{"compound": "CeCoIn5", "space_group": "No. 123", "method": "r2SCANh", "spin moment of cerium [Bohr magnetons]": 1.05, "spin moment of cobalt [Bohr magnetons]": 1.70}
{"compound": "defect chalcopyrite ZnIn2Te4", "method": "revPBE", "a-axis lattice constant [Å]": 6.341, "lattice constant c [Å]": 12.800, "experiment": "a = 6.122, c = 12.24 Å (defect chalcopyrite, 298 K)"}
{"compound": "skutterudite CoAs3", "space_group": "No. 204", "method": "RPBE", "a-axis lattice constant [Å]": 8.325, "experiment": "a = 8.206 Å (diffraction)"}
{"compound": "NaCl-type KH", "method": "rev-vdW-DF2", "a-axis lattice constant [Å]": 5.628, "experiment": "a = 5.7 Å (B1)"}
{"compound": "thenardite-type Cd2SiO4", "method": "r2SCAN0", "theoretical Eg [eV]": 4.40}
{"compound": "NbIr", "space_group": "No. 123", "method": "HSE06+D3", "formation energy per atom [eV per atom]": -0.66}
{"compound": "K4Si23", "space_group": "No. 223", "method": "RPBE", "a-axis lattice constant [Å]": 10.422, "experiment": "a = 10.3 Å (single crystal)"}
{"compound": "perovskite LaInO3", "method": "r²SCAN", "formation energy per atom [eV per atom]": -2.81}